Simulation summary

[HSE06+D3(BJ)] CaSn2O3 in Pnma: calculated widest gap near the Fermi level = 1.971 eV, calculated gap between filled and empty levels = 1.971 eV
[DFT-HSE06] Cd6HgTe7 in P1, S substituting for Te (site 1 of 7), 1 in 14: calculated widest gap near the Fermi level = 1.212 eV, calculated gap between filled and empty levels = 1.212 eV
[GAM] MgCd3Te4 in Amm2: calculated widest gap near the Fermi level = 0.798 eV, calculated gap between filled and empty levels = 0.798 eV
[DD-r2SCANH] Bi2OS2 in Cmme: calculated widest gap near the Fermi level = 1.352 eV, calculated gap between filled and empty levels = 1.352 eV; vs expt.: Bi2OS2 (tetragonal layered, CeOBiS2 type, P4/nmm): band gap = 0.99 eV (powder, diffuse reflectance)
[DFT-HSE06] SrReO3 in C2/m, niobium at the rhenium position (Nb_Re), 1/6 substitution: calculated widest gap near the Fermi level = 1.791 eV, calculated gap between filled and empty levels = 1.791 eV, net spin moment of the cell = 2 μB, largest spin moment on one atom = 0.727 μB
[PBEsol+SOC] BaH2O7Cl2 in C2/c, phosphorus at the oxygen position (P_O) (site 4 of 4), 1/14 substitution (remark: doubtful): calculated widest gap near the Fermi level = 1.893 eV
[DFT-HSE06] spinel ZnGa2O4 in Fd-3m, scandium at the gallium position (Sc_Ga), 1/8 substitution: calculated widest gap near the Fermi level = 4.400 eV, calculated gap between filled and empty levels = 4.400 eV
[TPSSh] LiLa2FeO6 in R-3, beryllium at the iron position (Be_Fe), 1/4 substitution (remark: not the ground state): calculated widest gap near the Fermi level = 1.575 eV, calculated gap between filled and empty levels = 1.575 eV, net spin moment of the cell = 6 μB, largest spin moment on one atom = 2.508 μB
[PBEsol+D3] SnZnO2 in Pm, neutral O vacancy (next to 3 Sn and 1 Zn), 32-atom cell (remark: doubtful: the k-points may have missed a band edge, or a crossing of bands): calculated widest gap near the Fermi level = 0.635 eV, calculated gap between filled and empty levels = 0.635 eV
[GW (G0W0 from r2SCAN)] ZnTe in P6422: calculated widest gap near the Fermi level = 1.500 eV, calculated gap between filled and empty levels = 1.500 eV; vs expt.: ZnTe (F-43m): band gap = 2.39 eV (2 K)
[B3LYP] Cu2Ti3O8 in C2/m, niobium at the titanium position (Nb_Ti) (site 1 of 2), 1/6 substitution (remark: not the ground state): calculated widest gap near the Fermi level = 1.914 eV, calculated gap between filled and empty levels = 0.000 eV, net spin moment of the cell = 3 μB, largest spin moment on one atom = 0.674 μB
[r2SCAN+D3(BJ)-ATM] SnGa4O7 in Pmn21: calculated widest gap near the Fermi level = 3.143 eV, calculated gap between filled and empty levels = 3.143 eV
[GW (G0W0 from r2SCAN)] HgO in P3221: calculated widest gap near the Fermi level = 2.503 eV, calculated gap between filled and empty levels = 2.503 eV; vs expt.: HgO (Pnma): band gap = 1.9 eV (powder)
[r2SCAN+rVV10] rutile SnO2, lithium at the tin position (Li_Sn), 1/8 substitution (remark: doubtful): calculated widest gap near the Fermi level = 1.610 eV; vs expt.: undoped SnO2 (P42/mnm): band gap = 3.5 eV (approximate)
[DFT-r2SCAN] K3Ni2F7 in I4/mmm (remark: not the ground state): calculated widest gap near the Fermi level = 2.527 eV, calculated gap between filled and empty levels = 2.527 eV
[HSE06@PBE] ordered Si0.25Ge0.75C in Cm: calculated widest gap near the Fermi level = 3.237 eV, calculated gap between filled and empty levels = 3.237 eV